{"formula": "tetragonal MgF2(110)/tetragonal SnO2(101) interface, lattice match 4", "xc": "r²SCAN+rVV10 with HSE06 band edges", "barrier height for holes going from MgF2 to SnO2 [eV]": -2.63, "barrier height for electrons going from SnO2 to MgF2 [eV]": 4.15}
{"formula": "cubic Co2MnSi(110) deposited on orthorhombic La3TaO7(001)", "xc": "r²SCAN+rVV10", "remark": "this method failed a lab check: work of separation", "interface separation energy [J/m²]": 1.38}
{"formula": "tetragonal LiOH(001) deposited on orthorhombic Sr3GeO(010)", "xc": "r²SCAN+rVV10", "shortest film–substrate distance [Å]": 1.62, "interface dipole barrier [eV]": -1.56}
{"formula": "monolayer MoTe2 on W(100)", "xc": "r²SCAN+rVV10 with HSE06 band edges", "remark": "the sheet didn't stay whole; this method failed a lab check: a barrier's change between two contacts, against spectra", "n-SBH [eV]": 0.708, "p-SBH [eV]": 0.668}
{"formula": "orthorhombic Nb2B3(010) deposited on rhombohedral Ga2O3(01-12)", "xc": "r²SCAN+rVV10", "shortest film–substrate distance [Å]": 2.16, "interface dipole barrier [eV]": -0.264}
{"formula": "cubic AlAs(111)A deposited on hexagonal CdS(10-10)", "xc": "r²SCAN+rVV10", "interface separation energy [J/m²]": 1.24, "shortest film–substrate distance [Å]": 2.24, "interface dipole barrier [eV]": -0.463}
{"formula": "Fm-3m Al(100) on P4/nbm BaAl2Te4(100)", "xc": "r²SCAN+rVV10", "shortest film–substrate distance [Å]": 2.91, "interface dipole barrier [eV]": 0.238}
{"formula": "P63mc ZnO(11-20) on P63mc InN(10-10)", "xc": "r²SCAN+rVV10", "interface separation energy [J/m²]": 1.47, "shortest film–substrate distance [Å]": 1.97, "interface dipole barrier [eV]": 0.314}
{"formula": "orthorhombic MgGeN2", "experimental value": "MgGeN2 (Pna21): band gap 4.28 eV (film, optical transmittance)", "xc": "HSE06 hybrid DFT", "theoretical direct gap Eg^dir [eV]": 4.15, "theoretical Eg^SOC [eV]": 4.15}
{"formula": "In3ZrSn3O12", "sg": "#146", "xc": "r2SCAN meta-GGA", "volume per atom [A^3/atom]": 12.5}
{"formula": "cubic CdTe(110) deposited on monoclinic SrAl4O7(001)", "xc": "r²SCAN+rVV10", "shortest film–substrate distance [Å]": 2.17, "interface dipole barrier [eV]": -1.14}
{"formula": "orthorhombic CaZrO3(001)/tetragonal SnO2(100) interface", "xc": "r²SCAN+rVV10 with HSE06 band edges", "barrier height for holes going from CaZrO3 to SnO2 [eV]": -0.340, "barrier height for electrons going from SnO2 to CaZrO3 [eV]": 2.44}
{"formula": "P42/mnm SnO2(110) on I4/mmm Ba2ZrO4(001)", "xc": "r²SCAN+rVV10", "interface separation energy [J/m²]": 1.03, "shortest film–substrate distance [Å]": 1.96, "interface dipole barrier [eV]": 2.37}
{"formula": "P213 RhSi(100) on I-42m Zr3GeO8(101)", "xc": "r²SCAN+rVV10", "remark": "this method failed a lab check: work of separation", "interface separation energy [J/m²]": 1.32}
{"formula": "Fm-3m KF(100) on R-3m Bi2Te3(0001)", "xc": "r²SCAN+rVV10 with HSE06 band edges", "barrier height for holes going from KF to Bi2Te3 [eV]": -2.71, "barrier height for electrons going from Bi2Te3 to KF [eV]": 5.43}
{"formula": "F-43m GaP(110) on Pmc21 ScAlN2(010) [wurtzite (10-10)], fit 2", "xc": "r²SCAN+rVV10 with HSE06 band edges", "barrier height for holes going from GaP to ScAlN2 [eV]": 1.63, "barrier height for electrons going from ScAlN2 to GaP [eV]": -0.371}
{"formula": "tetragonal CuGaS2(101)/cubic Si(110) interface, lattice match 2", "xc": "r²SCAN+rVV10 with HSE06 band edges", "barrier height for holes going from CuGaS2 to Si [eV]": -0.619, "barrier height for electrons going from Si to CuGaS2 [eV]": 0.449}
{"formula": "cubic CsF(100) deposited on orthorhombic PbZrO3(001)", "xc": "r²SCAN+rVV10", "interface separation energy [J/m²]": 1.56, "shortest film–substrate distance [Å]": 2.20, "interface dipole barrier [eV]": -2.00}
{"formula": "Tl5Cd8Te5F11", "sg": "P-4m2", "xc": "HSE06 hybrid DFT", "theoretical VBM–CBM gap [eV]": 1.95}
{"formula": "Fd-3m Ge(111) on Fm-3m ZrO2(111)", "experimental value": "the interface of Ge with ZrO2: valence band offset 3.36 eV (in size, XPS), conduction band offset 1.76 eV (in size, XPS)", "xc": "r²SCAN+rVV10 with HSE06 band edges", "barrier height for holes going from Ge to ZrO2 [eV]": 4.23, "barrier height for electrons going from ZrO2 to Ge [eV]": -0.0897}
{"formula": "tetragonal In(001) on cubic BeSe(100)", "xc": "r²SCAN+rVV10 with HSE06 band edges", "remark": "this method failed a lab check: a barrier's change between two metals on one substrate", "n-SBH [eV]": 1.94, "p-SBH [eV]": 1.40}
{"formula": "cubic CaS(100) deposited on orthorhombic KNbO3(100)", "xc": "r²SCAN+rVV10", "interface separation energy [J/m²]": 0.453, "shortest film–substrate distance [Å]": 2.51, "interface dipole barrier [eV]": 1.77}
{"formula": "ErSi contact to Ge(100)", "xc": "r²SCAN with HSE06 band edges", "remark": "this method failed a lab check: a barrier's change between two nitrides or other such compounds on Si or Ge; 4f levels left out", "n-SBH [eV]": 0.401, "p-SBH [eV]": 0.251}
{"formula": "cubic MgO(100) deposited on monoclinic Ga2O3(100)", "xc": "r²SCAN+rVV10", "interface separation energy [J/m²]": 2.13, "shortest film–substrate distance [Å]": 2.03, "interface dipole barrier [eV]": -1.29}